Simulation summary

Q: What does PBE+U give for NaLi2MnF6 (P2_1/c)?
A: The largest local magnetic moment (spin contribution) is 3.830 μB.

Task: estimate the GGA-PBEsol result for FeSi (P6_3/mmc) (initial structure: NiAs type) (remark: doubtful).
Answer: largest local magnetic moment (spin contribution) 0.343 μB

Task: estimate the r²SCAN result for CaCr7O12 (Im-3).
Answer: largest local magnetic moment (spin contribution) 3.030 μB

Q: What does GGA-PBE give for La2MnNiO6 (Fm-3m)?
A: The largest local magnetic moment (spin contribution) is 2.596 μB.
In the lab, La2MnNiO6 (double perovskite) shows an ordered moment of 3 μB (ceramic, for Mn, neutron diffraction).

Q: What does GGA-PBEsol give for Hf2NbVO8 (Cmm2) (-2% uniaxial strain along [100])?
A: The largest local magnetic moment (spin contribution) is 1.673 μB, the ΔE vs. the undeformed cell is 6.639 meV/atom and the longitudinal stress in uniaxial tension (+) or compression (−) is -8.807 GPa.

Task: estimate the GGA-PBEsol result for EuPd2Sn2 (P4/nmm) (+1.5% biaxial strain parallel to (100), zero out-of-plane strain).
Answer: largest local magnetic moment (spin contribution) 6.530 μB, ΔE vs. the undeformed cell 5.838 meV/atom and mean biaxial stress (tension positive) 2.882 GPa

Q: What does PBE+U give for LaCrO3 (Pnma) (spins alternating (010) planes)?
A: The largest local magnetic moment (spin contribution) is 2.748 μB.
When LaCrO3 (Pnma) is measured, the ordered moment is 2.8 μB (powder, for Cr, neutron diffraction).

Task: estimate the rev-vdW-DF2+U result for VCuI2F (C2/m) (at a pressure of 6 GPa) (remark: doubtful: differences from other cells or methods may come from unequal k-meshes, smearings or other settings).
Answer: largest local magnetic moment (spin contribution) 2.622 μB

Q: What does r²SCAN give for BaCuVF6 (P-31c)?
A: The largest local magnetic moment (spin contribution) is 2.000 μB.

Q: What does PBE+U give for Ba2CoGe2O7 (P-42_1m)?
A: The largest local magnetic moment (spin contribution) is 2.700 μB.
Measurements on it find an ordered moment of 2.81 μB (melilite type, orthorhombic Cmm2 description, single crystal, for Co, 0 K, unpolarized single-crystal neutron diffraction).

Task: estimate the GGA-PBE result for Cs2Cu2Cl3Br3 (Cm).
Answer: largest local magnetic moment (spin contribution) 0.477 μB

Task: estimate the GGA-PBE result for Y3Mn2Si3 (Cmcm).
Answer: largest local magnetic moment (spin contribution) 2.760 μB

Q: What does r²SCAN give for AgFeZrF7 (Cmcm)?
A: The largest local magnetic moment (spin contribution) is 3.720 μB.

Q: What does GGA-PBEsol give for TiMn2NbO8 (Cmmm) (remark: not the ground state; doubtful: differences from other cells or methods may come from unequal k-meshes, smearings or other settings)?
A: The largest local magnetic moment (spin contribution) is 2.386 μB.

Task: estimate the r²SCAN result for MoVTe4 (P-6m2).
Answer: largest local magnetic moment (spin contribution) 1.212 μB

Q: What does revPBE give for NaCrO2 (C2/m)?
A: The largest local magnetic moment (spin contribution) is 2.606 μB.

Q: What does PBE+U give for Ba2FeNbO6 (P4/mmm) (P4/mmm order with 67% unlike pairs)?
A: The largest local magnetic moment (spin contribution) is 4.304 μB.

Q: What does HSE03 give for FeGeO3 (C2/c) (+3% (001) biaxial strain)?
A: The largest local magnetic moment (spin contribution) is 3.430 μB.

Task: estimate the GGA-PBEsol result for MnSe (P6_3/mmc) (+1% [0001] uniaxial strain).
Answer: largest local magnetic moment (spin contribution) 3.862 μB, ΔE vs. the undeformed cell 0.495 meV/atom and longitudinal stress in uniaxial tension (+) or compression (−) 1.006 GPa

Q: What does PBE+U give for CsNiInF6 (Imma)?
A: The largest local magnetic moment (spin contribution) is 1.840 μB.

Task: estimate the LDA result for CoNiTi2O6 (R3) (+3.6% uniaxial strain along [0001]) (remark: not the ground state).
Answer: largest local magnetic moment (spin contribution) 2.505 μB

Q: What does PBE+U give for TlMnHf2F11 (C2/m)?
A: The largest local magnetic moment (spin contribution) is 4.700 μB.

Task: estimate the GGA-PBEsol result for Na2MnGeS4 (I-42m) (-3.6% (110) biaxial strain).
Answer: largest local magnetic moment (spin contribution) 4.011 μB, ΔE vs. the undeformed cell 14.24 meV/atom and mean biaxial stress (tension positive) -3.179 GPa

Task: estimate the r²SCAN result for CaFeAlO4 (Ccc2).
Answer: largest local magnetic moment (spin contribution) 4.010 μB